Calculated properties

crystal & symmetry & system & lab value & method & volume [Å³ per atom] \\
\hline
rhombohedral Sc$_{2}$CaTiO$_{6}$ & R3 & - & - & SevenNet-l3i5 (machine-learned potential) & 12 \\
double perovskite Ba$_{2}$CaOsO$_{6}$ & - & - & volume = 14.60 Å³/atom (diffraction) & MACE-MPA-0 (machine-learned potential) & 15 \\
Hf2NbN2 & R3m & - & - & DFT (PBE) & 13 \\
TiAl3O6 & R3 & +1.5% biaxial strain in the (0001) plane & - & rev-vdW-DF2 & 9 \\
monoclinic SnGeO$_{3}$ & C2/c & - & - & MACE-MPA-0 (machine-learned potential) & 16 \\
NaAuF4 & I4/mcm & -1% biaxial strain in the (110) plane & unstrained NaAuF4 (I4/mcm): volume = 13.90 Å³/atom (diffraction) & PET-OMat-S (machine-learned potential) & 15 \\
1T-SnSe$_{2}$ & - & - & volume = 25.64 Å³/atom (diffraction) & DFT-LDA & 25 \\
Li3Ga & Fm-3m & - & - & PET-OMat-S (machine-learned potential) & 16 \\